Computed values

hexagonal LaCu2 (No. 191), at 2 GPa
functional: PBE
lattice constant a: 4.322 Å
lattice constant c: 3.777 Å
density: 7.227 g/cm³
mean distance to the nearest neighbour: 2.707 Å
shortest distance from La to its first shell of neighbours: 3.130 Å
longest distance from La to its first shell of neighbours: 3.130 Å
lab value: LaCu2 (P6/mmm) at ambient pressure: a = 4.345, c = 3.819 Å (diffraction)

trigonal Pb2Ge5Si5 (No. 156), +0.8% biaxial strain in the (0001) plane
functional: MACE-MPA-0 (machine-learned potential)
energy relative to the unstrained cell: 1.126 meV/atom
mean in-plane stress, positive in tension: 0.903 GPa

trigonal HgZnSe2 (No. 156)
functional: HSE06
calculated smallest direct gap: 0.819 eV

Ti2HfCN2 (I4mm), +2.4% biaxial strain in the (001) plane
functional: PBEsol
strain normal to the (001) plane: -1.007 %

Al4PAs3 (Cm)
functional: PBEsol+D3(BJ)
remark: doubtful
mean electron effective mass: 0.34 electron masses

B1 indium(III) nitride
functional: PBE
shear modulus (Hill average): 94.57 GPa
Young's modulus (Hill average): 235.8 GPa
elastic constant C11: 249.0 GPa
elastic constant C12: 108.4 GPa
elastic constant C44: 115.3 GPa
Poisson's ratio (Hill average): 0.247

tetragonal zirconium oxysulfide (No. 129), +2% uniaxial strain along [110]
functional: HSE06@PBE
calculated band gap: 1.8 eV

In3GaP4 (R3m), -1% uniaxial strain along [0001]
functional: GFN1-xTB (tight binding)
energy relative to the unstrained cell: 0.750 meV/atom
uniaxial stress, positive in tension: -0.971 GPa

In2Si2O7 (C2/m)
functional: PBE
remark: doubtful
hole mass (harmonic mean over directions): 2.133 m_e

monoclinic Ga2AlPAs2 (No. 6), +2% biaxial strain in the (001) plane
functional: HSE06@PBE
calculated smallest direct gap: 1.681 eV

FeNiB2 (Pmc21), -0.75% uniaxial strain along [100]
functional: SevenNet-l3i5 (machine-learned potential)
energy relative to the unstrained cell: 0.252 meV/atom
uniaxial stress, positive in tension: -1.312 GPa

Ge3Si (R3m), +1.2% shear strain between [0001] and [11-20]
functional: GFN1-xTB (tight binding)
calculated smallest direct gap: 0.531 eV